Calculated properties

At the r²SCAN+rVV10 level, Y$_{3}$MgZn$_{4}$ [P4/mmm] shows a ρ of 5.45 g/cm3, an energy relative to the most stable decomposition products of 74 meV atom⁻¹, an atomization energy per atom of 3.00 eV atom⁻¹ and a DOS at E$_{F}$ of 0.61 per eV per atom.
According to r2SCAN, the (100) surface of Cu$_{2}$BeGeTe$_{4}$ [I$\bar{4}$] has a DFT-r2SCAN CO adsorption energy of -1.17 eV.
At the HSE06, as a correction to r²SCAN+rVV10 level, the (100) surface of WSb2O6 [Fmm2] shows an E$_{vac}$ − E$_{VBM}$ (HSE06) of 7.49 eV and a depth of the HSE06 conduction band edge below the vacuum level at the most stable surface of 4.36 eV.
According to r²SCAN+rVV10, beta-zinc molybdate has a B$_{0}$ of 158 GPa.
At the r²SCAN+rVV10 level, Bi3OSe3 [P63/m] shows a mean atomic volume of 28.0 Å3/atom.
At the r²SCAN+U+rVV10 level, Ba$_{2}$VO$_{4}$ [P2$_{1}$/c] (remark: the magnetic order is undecided) shows a max. atomic moment of 0.69 μB, a μ$_{0M}$ of 0.10 T and a min(E$_{non}$-FM) − E$_{FM}$ of -1 meV per magnetic atom.
At the HSE06 level, Ga$_{3}$O$_{3}$(AsO$_{4}$) [R3m] shows a calculated direct band gap of 4.78 eV and a calculated band gap in the presence of spin-orbit coupling of 4.70 eV.
According to a Pourbaix diagram (r²SCAN, with tabulated energies of ions and oxides), Li2MnN2 [P-3m1] (pH: 7) has a ΔG$_{pbx}$ (pH 7, 1.23 V) of 2.46 eV atom⁻¹, an atomic fraction lost to dissolution or gas evolution at pH 7 and 1.23 V (excluding O and H) of 80 % and a volume ratio of oxygen-containing solid products to the parent phase at pH 7 and 1.23 V of 0.7.
At the PBEsol level, TiMoC$_{2}$ [R$\bar{3}$m] shows an enthalpy of formation of -0.52 eV atom⁻¹.
At the r²SCAN0 level, Ca$_{8}$Pt$_{7}$CF$_{48}$ [R$\bar{3}$] shows a ρ of 4.78 g/cm3 and an energy relative to the most stable decomposition products of 100 meV atom⁻¹.
According to an optimally tuned hybrid (PBE-based, with a spin-orbit correction), MgGa2SiAs4 [I-42m] has a calculated lowest direct band gap minus fundamental band gap from the optimally tuned hybrid of 0.00 eV.
At the r²SCAN+rVV10 level, Y3ZrN4 [R-3m] shows a mean atomic volume of 13.8 Å3/atom.
At the PBEsol level, Sc3OsC4 [Immm] shows a modulus of rigidity of 128 GPa and a Young's modulus of 318 GPa.
At the r2SCAN level, Sc$_{2}$O [I4$_{1}$/amd] shows a surface energy of the most stable facet and termination of 1.20 J/m² and a work function of the most stable termination of the lowest-energy surface of 3.08 eV.
At the r2SCAN level, Nb$_{4}$AlC$_{3}$ [P6$_{3}$/mmc] shows an elongation of the equilibrium crystal shape of 1.17, a flatness of the Wulff construction of 1, a dominant facet family's share of the equilibrium crystal shape (ECS) area of 45 %, a ⟨γ⟩_Wulff of 2.313 J/m², an E$_{f}$ of a 5 nm nanoparticle of -0.409 eV atom⁻¹ and a Wulff shape sphericity Ψ of 0.93.
According to a fit to the RPA's screening (on r²SCAN's bands), zinc pyrovanadate [P$\bar{1}$] has an inverse screening length of 1.35 Å⁻¹.
According to r²SCAN+rVV10, Re$_{3}$Se$_{4}$Cl [P$\bar{1}$] has a B$_{0}$ of 37 GPa.
At the r²SCAN+rVV10 level, NiTh$_{4}$S$_{3}$ [I4/mmm] shows a net spin moment of 0.00 μB/atom.
According to r2SCAN, CaC2O4 [Pmna] has a net spin moment of 0.00 μB/atom.
At the r²SCAN+rVV10 level, RbPr$_{2}$Te$_{3}$ [P$\bar{3}$m1] shows a mean atomic volume of 36.8 Å3/atom.
At the r2SCAN level, a neutral vacancy on the C sublattice in Nb$_{2}$VC$_{2}$ [R$\bar{3}$m] shows a change in total cell magnetization due to one vacancy of 0.00 μB.
At the r2SCAN level, sulvanite-type copper tantalum sulfide [P$\bar{4}$3m] shows an ε$_{elec}$ from r2SCAN of 5.81.
According to r2SCAN, Pt$_{5}$Ge$_{2}$ [P6$_{3}$cm] has a mean atomic volume of 16.5 Å3/atom.
At the r2SCAN level, BaMnCuAs$_{2}$ [I$\bar{4}$m2] shows a modulus of rigidity of 30 GPa and a Young's modulus of 77 GPa.
According to r2SCAN, Rh2Pd3 [R-3m] (remark: the magnetic order is undecided) has a net spin moment of 0.13 μB/atom.
At the HSE06 fit to orders level, V6O11 [P-1] (transition: Curie) shows a mean-field estimate of the Curie point from J$_{ij}$ fitted to HSE06 spin-configuration energies of 142 K and a HSE06 Weiss constant from a fit to ordered spin states of 94 K. When V6O11 (P-1) is measured, the Curie-Weiss temperature is -30 K (fit above the metal-insulator transition).
At the HSE06 level, Be2Si2As3P [C2] shows a calculated direct band gap of 1.66 eV, a calculated band gap in the presence of spin-orbit coupling of 1.51 eV, a ρ of 3.75 g/cm3 and an energy relative to the most stable decomposition products of 4 meV atom⁻¹.
According to r2SCAN, a neutral O vacancy in MgCd4O5 [I4/m] (O-rich) has a formation enthalpy of 2.68 eV.
According to r²SCAN+U (on a learned potential's structures, which DFT didn't relax again where its forces were small, with any size correction from that potential's own relaxations), alpha-manganese orthogermanate has a migration energy E$_{m}$ of Cu_i along the easiest route of 1.051 eV.
According to r2SCAN, the (001) surface of SrCa2Ag [Cmcm] has an E$_{vac}$ − E$_{F}$ of 2.69 eV.
At the r²SCAN+U level, the (100) surface of LaSm$_{3}$Fe$_{4}$O$_{12}$ [Pm] shows a surface energy γ of 1.41 J/m².
At the DD-RSH-CAM, as a correction to r²SCAN+rVV10 level, the (11$\bar{2}$0) surface of 24R-silicon carbide shows an electron affinity χ calculated with DD-RSH-CAM of 3.78 eV and a DD-RSH-CAM ionization energy (IE) of the lowest-energy facet of 6.61 eV. As measured, SiC (4H, P63mc) has an electron affinity of 3.2 eV. As measured, SiC (phase not stated) has an ionisation energy of 6.5 eV (approximate value).